{"formula": "CuSnCl3", "sg": "Pm", "xc": "LDA", "cell volume per atom [Å^3/atom]": 24.6}
{"formula": "PbSnHgTe3", "sg": "Imm2", "xc": "PET-OMat-S (machine-learned potential)", "cell volume per atom [Å^3/atom]": 32.4}
{"formula": "ZrSi2", "sg": "P6222", "xc": "LDA", "cell volume per atom [Å^3/atom]": 16.0, "experimental value": "ZrSi2 (Cmcm): volume = 16.79 Å³/atom (diffraction)"}
{"formula": "Pb3ZnSeTe3", "sg": "P3m1", "xc": "MS2", "cell volume per atom [Å^3/atom]": 37.9}
{"formula": "HfTi2PdNi3As4", "sg": "Pm", "xc": "r2SCAN", "cell volume per atom [Å^3/atom]": 15.5}
{"formula": "ScInPbBr6", "sg": "P312", "xc": "SevenNet-l3i5 (machine-learned potential)", "cell volume per atom [Å^3/atom]": 38.4}
{"formula": "CrBr2", "sg": "Cmc21", "xc": "r2SCAN+D3(BJ)", "remark": "not the ground state", "cell volume per atom [Å^3/atom]": 26.7}
{"formula": "AgRu2Al3In", "sg": "Amm2", "xc": "PET-OMAD-S (machine-learned potential)", "cell volume per atom [Å^3/atom]": 15.3}
{"formula": "Ti4GaSn", "sg": "P-6m2", "xc": "SevenNet-0 (machine-learned potential)", "cell volume per atom [Å^3/atom]": 17.4}
{"formula": "scheelite-type SrZnF4", "case": "+0.5% biaxial strain in the (100) plane", "xc": "r2SCAN", "cell volume per atom [Å^3/atom]": 14.4, "experimental value": "unstrained SrZnF4 (I41/a): volume = 14.42 Å³/atom (diffraction)"}
{"formula": "Sn4PbCdSe6", "sg": "C2/m", "xc": "MS-B86bl", "cell volume per atom [Å^3/atom]": 27.2}
{"formula": "Hf3ZrRu4", "sg": "Fmmm", "xc": "PBEsol", "cell volume per atom [Å^3/atom]": 16.6}
{"formula": "Ba3In2P4", "sg": "C2/c", "xc": "r2SCAN", "cell volume per atom [Å^3/atom]": 30.4}
{"formula": "half-Heusler YNiBi", "case": "+2% biaxial strain in the (001) plane", "xc": "PET-OMat-S+D3(BJ) (machine-learned potential)", "cell volume per atom [Å^3/atom]": 22.6}
{"formula": "fluorite-type PtSn2", "sg": "Fm-3m", "case": "-0.75% biaxial strain in the (111) plane", "xc": "r2SCAN+SOC", "cell volume per atom [Å^3/atom]": 22.5, "experimental value": "unstrained PtSn2 (Fm-3m): volume = 22.19 Å³/atom (diffraction)"}
{"formula": "Pd3In", "sg": "Pm-3m", "case": "+1.6% uniaxial strain along [111]", "xc": "PBEsol", "cell volume per atom [Å^3/atom]": 15.7}
{"formula": "Hf4Ni", "sg": "Ibam", "xc": "PBEsol", "cell volume per atom [Å^3/atom]": 19.3}
{"formula": "La4RuNi3", "sg": "Pmm2", "xc": "HSE06", "remark": "doubtful: it relaxed to a cell whose proportions differ from the given one's by over 8%", "cell volume per atom [Å^3/atom]": 22.8}
{"formula": "Tl2GeSe3", "sg": "P-1", "case": "-0.75% biaxial strain in the (001) plane", "xc": "PET-MAD-S 1.6 (machine-learned potential)", "cell volume per atom [Å^3/atom]": 30.1}
{"formula": "Cu4NiSi2S7", "sg": "C2", "case": "at 3 GPa", "xc": "PBEsol", "cell volume per atom [Å^3/atom]": 16.5, "experimental value": "Cu4NiSi2S7 (C2) at ambient pressure: volume = 17.69 Å³/atom (diffraction)"}
{"formula": "TmMn2Ge2", "sg": "I4/mmm", "case": "+1.5% biaxial strain in the (110) plane", "xc": "PBEsol", "cell volume per atom [Å^3/atom]": 16.5}
{"formula": "Ba2ScTaO6", "sg": "P4/mmm", "case": "-1% uniaxial strain along [001]", "xc": "LDA", "cell volume per atom [Å^3/atom]": 13.4}
{"formula": "BiInF6", "sg": "R-3", "xc": "sX-LDA", "remark": "doubtful: it relaxed to a cell whose proportions differ from the given one's by over 8%", "cell volume per atom [Å^3/atom]": 18.3}
{"formula": "CrMoO6", "sg": "P4/mmm", "case": "at 5 GPa", "xc": "LDA", "cell volume per atom [Å^3/atom]": 12.2}